DFT results

LiBiPb2O6 [R3], -0.5% biaxial strain in the (0001) plane by GGA-PBEsol -> cell volume per atom 14 Å³ per atom
Zn2MgO3 [#12], +0.8% axial strain in the [100] direction by DFT-LDA -> calculated minimum direct band gap 1.726 eV [measured: Zn2MgO3 (alloy, P63mc): band gap = 3.99 eV (film, optical transmission)]
Li2TaNbO6 [C2], -1% uniaxial strain along [010] by GGA-PBE (remark: doubtful) -> hole effective mass (harmonic mean over directions) 1.508 m₀
ZnSiN2 [P-6m2] by SevenNet-l3i5 (machine-learned potential) (remark: doubtful: it includes the strain energy of another functional's geometry) -> enthalpy of formation 0.4 eV per atom
NbTaK2O6 [#123], under +4.5% shear between [110] and [001] by WC -> calculated electronic band gap 1.5 eV [measured: unstrained KTa0.5Nb0.5O3 (alloy): band gap = 3.6 eV]
K2SbNbO6 [#225] by GGA-PBE -> B0 163 GPa
AlGaZn3O6 [#160], +3% axial strain in the [0001] direction by GGA-PBE -> hole effective mass (harmonic mean over directions) 1.171 m₀
TaW3S8 [Pmm2], at 2 GPa by rSCAN -> N(E) within ~0.4 eV of EF 0.200 states/eV per atom
SnCd2GeO6 [#146] by DFT-LDA (remark: doubtful: the result may have an error that comes from the set-up or the analysis) -> average first-shell bond length around the Cd site 2.250 Å
Tl2PbGeTe2, two-dimensional structure, uniaxially strained by -2.4% along a shortest lattice vector by GGA-PBE -> calculated electronic band gap 0.0 eV
InCuAg2 [#156] by GGA-PBEsol -> cell length a 2.976 Å, c 17.68 Å, density 9.657 g/cc, mean distance to the closest neighbouring atom 2.731 Å, minimum first-shell coordination distance d_min of Cu 2.472 Å, maximum first-shell bond length around copper 2.976 Å
W3HfSi3Ge [#6] by MACE-MPA-0 (machine-learned potential) -> B0 199 GPa